DFT (r2SCAN) predicts that Pt3Ni4 (R-3m) has a density of states within about 0.2 eV of the Fermi level of 0.788 states/eV per atom, a spin polarisation near the Fermi level of -37.14 % and a largest spin moment on one atom of 0.996 μB. PET-MAD-S 1.6 (machine-learned potential) predicts that BeTlBr3 (001) (C2/m) (10.8 Å film) has a surface energy of 0.05 J/m2. DFT-LDA gives HfRh6Sb (P4/mmm) a density of states within about 0.4 eV of the Fermi level of 0.783 states/eV per atom. DFT (PBEsol) predicts that a Te atom occupying a Mo lattice site in wolframite-type MgMoO4 (25% Te) has a computed widest gap near the Fermi level of 2.526 eV and a computed gap between filled and empty levels of 2.526 eV. In experiments on undoped MgMoO4 (C2/m), the band gap is 4.97 eV (single crystal, optical absorption edge). DFT-LDA predicts that a Cd atom occupying an Al lattice site (site 1 of 2) in defect chalcopyrite HgAl2S4 (1 in 10) has a net spin moment of the cell of 0.957 μB and a largest spin moment on one atom of 0.121 μB. hybrid DFT (HSE06) gives neutral antisite Ag on the Na sublattice (site 2 of 2) in Na2AgPbCl6 (R3) (30-atom cell, from the pure elements) (remark: doubtful: it includes the strain energy of another functional's geometry) a formation energy of 2.71 eV. DFT (r2SCAN) gives a neutral Al-on-Pt antisite (10-fold site) in CaPt4Al6 (P-6m2) (66-atom cell) a density of states within about 0.4 eV of the Fermi level of 0.327 states/eV per atom. DFT (r2SCAN) gives RuCo8 (I4/mmm) a density of states within about 0.4 eV of the Fermi level of 0.785 states/eV per atom, a spin polarisation near the Fermi level of -53.35 % and a largest spin moment on one atom of 1.896 μB. GAM predicts that Ga substituting for Pt in CrIrPt2 (P4/mmm) (1 in 16) has a density of states within about 0.4 eV of the Fermi level of 1.066 states/eV per atom, a spin polarisation near the Fermi level of 50.85 %, a net spin moment of the cell of 19.79 μB and a largest spin moment on one atom of 2.852 μB. DFT (PBEsol) predicts that RuSnPb (Ima2) has a longitudinal speed of sound in a polycrystal of 4.096 km/s, a transverse speed of sound in a polycrystal of 2.209 km/s and an elastic Debye temperature of 269.3 K. PET-OMAD-S (machine-learned potential) gives CaScCu2Ga2 (P-3m1) a formation energy of -0.47 eV/atom. r2SCAN+D3(BJ) gives the (100) surface of Mg2ScZn (I4/mmm) (6.8 Å film) (remark: doubtful: it includes the strain energy of another functional's geometry) a surface energy of 1.33 J/m2. optPBE-vdW gives Ba2PdZn4Ge3 (C222) a density of states within about 0.4 eV of the Fermi level of 0.291 states/eV per atom. OFR2 predicts that TiPt3 (I4/mmm) has a density of states within about 0.2 eV of the Fermi level of 0.578 states/eV per atom and a mean Fermi velocity of 3.539 10⁵ m/s. hybrid DFT (HSE06) predicts that a neutral Cs-site vacancy in CsKS (P4/nmm) (24-atom cell, from the pure elements) (remark: doubtful: it includes the strain energy of another functional's geometry) has a formation energy of 3.15 eV. hybrid DFT (HSE06) predicts that NaBS2 (R-3c) has a computed widest gap near the Fermi level of 3.521 eV and a computed gap between filled and empty levels of 3.521 eV. DFT (PBEsol) gives a Mn atom occupying a Fe lattice site in FeB4O7 (Cmcm) (1 in 4) a substitution energy of -1.24 eV. DFT (r2SCAN) gives NiPdPt2Sn2 (Pm) a density of states within about 0.4 eV of the Fermi level of 0.371 states/eV per atom. DFT (PBEsol) predicts that CoCu2 (001) (I4/mmm) (16.5 Å film) has a work function of 4.72 eV. hybrid DFT (HSE06) predicts that a Se atom occupying a S lattice site (site 1 of 2) in SrCa5S6 (C2/m) (1 in 18) has a computed widest gap near the Fermi level of 3.387 eV and a computed gap between filled and empty levels of 3.387 eV. MACE-MPA-0 (machine-learned potential) predicts that TiCo2Pt (P4/mmm) has a formation energy of -0.52 eV/atom. DFT (PBEsol) gives Pb substituting for Ti (site 4 of 4) in HfTi4NbN6 (Pm) (1 in 8) a substitution energy of 8.24 eV. MACE-MPA-0 (machine-learned potential) gives Ca4Sn2S3O5 (Pm) a shear modulus (Hill average) of 36.96 GPa, a Young's modulus (Hill average) of 95.30 GPa, a highest zone-centre vibration of the computed cell of 520.1 cm⁻¹, a Poisson's ratio (Hill average) of 0.289, a longitudinal speed of sound in a polycrystal of 5.699 km/s and a transverse speed of sound in a polycrystal of 3.103 km/s. DFT (PBEsol) gives W4Ni3 (010) (Cm) (5.3 Å film) (remark: doubtful: the cells may differ in a second way, such as a distortion that only some of them made, so their differences needn't come from the stated change) a density of states within about 0.2 eV of the Fermi level of 1.006 states/eV per atom. DFT (r2SCAN) gives Hf2TaZr3GaBi2 (Amm2) a density of states within about 0.4 eV of the Fermi level of 0.567 states/eV per atom. DFT-LDA gives an Ag atom occupying a Pd lattice site in PdSnS4 (P2/m) (12.5% Ag) a computed gap between filled and empty levels of 0.000 eV. DFT (r2SCAN) predicts that Pt substituting for Sn in Sr2SnO4 (P42/ncm) (1 in 4) has a computed widest gap near the Fermi level of 1.681 eV and a computed gap between filled and empty levels of 1.681 eV. When undoped Sr2SnO4 (Cmce) is measured, the optical gap is 4.6 eV (roughly, at an unstated temperature, by optical absorption). DFT (r2SCAN) gives CaAg2In (10-10) (P6_3/mmc) (12.3 Å film) a density of states within about 0.2 eV of the Fermi level of 0.447 states/eV per atom. DFT-LDA gives Ba2V2O7 (110) (C2/m) (18.5 Å film) an ionization potential of 5.94 eV. hybrid DFT (HSE06) predicts that a (100)-oriented slab of Y2Mo2Ge2C (about 9 Å thick (on the ordered crystal's own axes), with Nb for the outermost Mo) has a density of states within about 0.2 eV of the Fermi level of 0.360 states/eV per atom. DFT (r2SCAN) gives the (001) surface of AgAu3Sn (C2/c) (9.7 Å film) (remark: doubtful: the cells may differ in a second way, such as a distortion that only some of them made, so their differences needn't come from the stated change) a work function of 4.73 eV. vdW-DF-C09 predicts that neutral antisite Sc on the Zr sublattice in Sc3ZrSn2 (P-4m2) (24-atom cell) has a density of states within about 0.4 eV of the Fermi level of 0.891 states/eV per atom.